DFT results

[PBEsol] Ce3YRh4P4 (space group C2): density of states within about 0.4 eV of the Fermi energy = 1.817 states/eV per atom, energy relative to the composition-weighted average of YRhP and CeRhP in their I41md forms = 1.696 meV per atom
[PBEsol] CdZnO2 (space group Pna2_1), (100)-oriented surface, t_film = 5.9 Å: IP = 5.71 eV
[N12] Ga4Al4P7As (space group P1), neutral aluminum-on-gallium antisite defect (site 2 of 4), 32-atom supercell, elemental reference states (remark: doubtful: it includes the strain energy of another functional's geometry): formation energy E_f = -0.15 eV
[HISS] Hf2PdNiSi2 (space group R3m) (remark: doubtful): average electron effective mass = 0.53 m0
[r2SCAN] Rh2B (space group Pnnm), (001)-oriented surface, t_film = 6.3 Å: electron work function = 4.95 eV
[HSE06] Ti3Fe5RuSi2Ge (space group Cm): density = 7.740 g cm⁻³, mean nearest-neighbor separation = 2.437 Å, unit-cell parameter a = 13.40 Å, lattice parameter b = 4.038 Å, c = 5.721 Å, angle β between the conventional lattice vectors a and c = 115.2 deg
[HSE06] Pb3Sn2SeTe4 (space group Cm), phosphorus dopant on a tellurium site (site 2 of 4), 1 out of 12: calculated largest spacing between adjacent energy levels near the Fermi level = 0.471 eV, calculated occupied-unoccupied gap = 0.000 eV
[rev-vdW-DF2] Ga2SiO5 (space group Cmcm): average electron effective mass = 0.33 m0
[HSE06] ScSeS (space group C2/m): calculated largest spacing between adjacent energy levels near the Fermi level = 0.908 eV, calculated occupied-unoccupied gap = 0.908 eV
[HSE06] cubic Rb2TiF6, neutral titanium vacancy, 36-atom simulation cell: calculated occupied-unoccupied gap = 2.341 eV, total spin moment per cell = 2 μ_B, largest atomic spin magnetic moment = 0.754 μ_B
[PBEsol+DMFT] ZrNiCuSi2 (space group I-4m2), (100) surface, 3.7 Å film: largest paramagnetic-state d-shell local moment at long times = 0.045 μ_B, highest instantaneous on-site magnetic moment of the d electrons = 0.979 μ_B, quasiparticle mass enhancement = 1.054
[r2SCAN] Co5Pd3 (space group Amm2): V/N = 12.5 Å3/atom
[HSEsol] TiO2 (space group Pnma), (001)-oriented surface, t_film = 4.5 Å: calculated band gap = 3.64 eV; vs observed: bulk TiO2 (anatase, I41/amd): band gap 3.14 eV (powder, single-beam photoacoustic spectroscopy)
[r2SCAN] Hf2Se3 (space group P2_1/m), (110)-oriented surface, t_film = 12.7 Å (remark: doubtful: the cell's symmetry or starting geometry may have kept it from a lower structure): γ_surf = 1.32 J/m2
[HSE06] D019 WIr3, tin dopant on a tungsten site, 1 out of 6: density of states within about 0.4 eV of the Fermi energy = 0.367 states/eV per atom
[LDA] ZnAlPS, (11-20)-oriented slab, thickness: approx. 13 Å, indexing: ordered cell, substitution: N for outermost P: IP = 5.46 eV
[BLYP] Rh2Pd (space group I4/mmm), (100)-oriented surface, t_film = 6.7 Å: density of states within about 0.2 eV of the Fermi energy = 2.118 states/eV per atom
[HSE06] MgCdZn3Te5 (space group Cm), (010) surface, 4.4 Å film: IP = 6.01 eV
[HSE06] WSb2S (space group C2/m), (010)-oriented surface, t_film = 4.8 Å (remark: doubtful: it includes the strain energy of another functional's geometry): γ_surf = 0.81 J/m2
[HSE06] LaCuSe2 (space group P2_1/c), antimony dopant on a selenium site (3-fold site), 1 out of 16: calculated largest spacing between adjacent energy levels near the Fermi level = 1.205 eV, calculated occupied-unoccupied gap = 0.000 eV
[HISS] Sn3O4 (space group P21/c), Fe substituting for Sn (3-fold site), 1 in 12: calculated largest spacing between adjacent energy levels near the Fermi level = 2.481 eV, calculated occupied-unoccupied gap = 2.481 eV, total spin moment per cell = 4 μ_B, largest atomic spin magnetic moment = 3.378 μ_B; vs observed: Sn3O4 (P21/c): band gap 2.61 eV (nanostructure, diffuse reflectance)
[PBEsol] Y2PdCu3Ga4 (space group C222): density of states within about 0.4 eV of the Fermi energy = 0.500 states/eV per atom
[AM05] V3Zn2N (space group P4_132), (001)-oriented surface, t_film = 6.5 Å (remark: doubtful: it includes the strain energy of another functional's geometry): γ_surf = 3.35 J/m2
[LDA] NbRhAl2 (space group P4/mmm): calculated band gap = 0.00 eV